Computed values

Q: What does PBE+D3(BJ) give for trigonal Te (P3121) (-2% biaxial strain in the (0001) plane)?
A: The strain-induced change in total energy is 3.900 meV atom⁻¹.

Task: estimate the DFT-PBEsol result for In3PAs2 (Imm2) (remark: without LO-TO splitting).
Answer: ω_max(Γ) 306 1/cm

Task: estimate the PW91 result for BiCuPd₂ (P6̄m2).
Answer: average DOS within approximately ±0.2 eV of the Fermi level 0.429 states/eV per atom and mean carrier speed at the Fermi energy 6.650 10⁵ m/s

Task: estimate the DFT-PBE result for AsIn₂Sb (P4̄m2).
Answer: mean atomic volume 33.0 A^3/atom

Q: What does DFT-PBEsol give for Sc2GaN3 (P-3m1) (remark: without LO-TO splitting)?
A: The ω_max(Γ) is 650 1/cm.

Task: estimate the MACE-MPA-0 (machine-learned potential) result for C₄GeSi₄Sn (Imm2).
Answer: Voigt–Reuss–Hill shear modulus 81.47 GPa and Hill-averaged Young's modulus 206.8 GPa

Q: What does HSE06@PBE give for GeN₂OSi (Cm) (biaxially strained by -1.5% in the (001) plane)?
A: The calculated minimum direct energy gap is 5.552 eV.

Q: What does DFT-r2SCAN give for BiCu₆Zn (Pmm2) (biaxially strained by -2% in the (010) plane)?
A: The average DOS within approximately ±0.2 eV of the Fermi level is 0.282 states/eV per atom, the strain-induced change in total energy is 1.779 meV atom⁻¹ and the mean in-plane normal stress in the tension-positive convention is -0.787 GPa.

Q: What does DFT-PBEsol give for C₂FTi₃ (P4̄m2)?
A: The mean atomic volume is 11.2 A^3/atom.

Task: estimate the SevenNet-0+D3(BJ) (machine-learned potential) result for tetragonal barium titanium oxide ([001] axis strained by +2.4%, remaining dimensions unchanged) (remark: without LO-TO splitting).
Answer: ω_max(Γ) 588 1/cm
As measured, unstrained BaTiO3 (P4mm) has a highest zone-centre phonon of 519 cm⁻¹ (polycrystal, Raman).

Task: estimate the DFT-PBE result for Pt4CuAl10 (I4/mmm) (+2.4% uniaxial strain along [110]).
Answer: mean transverse normal strain -0.881 %

Q: What does AM05 give for Ge₃N₈Si₃ (P6̄) (ε_[0001] = -0.5%, uniaxial)?
A: The calculated E_gap is 3.24 eV.